| Formula | Symmetry | Case | Theory | Result | measured |
|---|---|---|---|---|---|
| FeRu3Al8 | Immm | - | r2SCAN | DOS near E_F (about ±0.4 eV) 0.204 states/eV per atom; G_VRH 133.8 GPa; VRH Young's modulus 321.5 GPa; highest Γ-point phonon frequency of the simulation cell 463.5 cm-1; mixing enthalpy with respect to I4/mmm RuAl₂ and I4/mmm FeAl₂ 10.30 meV/atom; Poisson's ratio from the Hill-averaged bulk and shear moduli 0.201 | - |
| Sc₆In₂GaS₃ | No. 12 | - | MACE-MPA-0 (machine-learned potential) | enthalpy of formation -1.17 eV atom⁻¹ | - |
| Zr3Ti3Te4 | Amm2 | +2% uniaxial strain along [100], other dimensions held | r2SCAN+D3(BJ) | energy relative to the unstrained structure 5.568 meV/atom; uniaxial normal stress (compression negative) 3.634 GPa | - |
| LiBaSb | No. 194 | - | PBEsol | V/N 30.7 Å^3/atom | volume = 31.22 Å³/atom (293 K, diffraction) |
| ordered In₀.₅Ga₀.₂₅Al₀.₂₅Sb₀.₇₅As₀.₂₅ | No. 1 | - | MACE-MPA-0 (machine-learned potential) | enthalpy of formation -0.18 eV atom⁻¹ | - |
| ordered MgSn₀.₅Si₀.₅As₂ | No. 82 | - | PBEsol | frequency of the lowest Γ-point optical mode (negative values denote imaginary frequencies) 62.92 cm-1 | - |
| ordered Hf₀.₅Ti₀.₅SiO₄ | No. 119 | - | PET-OMat-S+D3(BJ) (machine-learned potential) | average lattice thermal conductivity at 300 K 9.121 W/m·K; κ_lat ⊥ c at 300 K 8.993 W/m·K; lattice thermal conductivity κ_L along c at 300 K 9.377 W/m·K; mean phonon thermal conductivity κ_ph at 300 K, excluding phonon-isotope scattering 9.172 W/m·K | - |
| Ba₂RhVO₆ | No. 225 | - | PBE0-1/3 | calculated E_g (direct) 3.434 eV | - |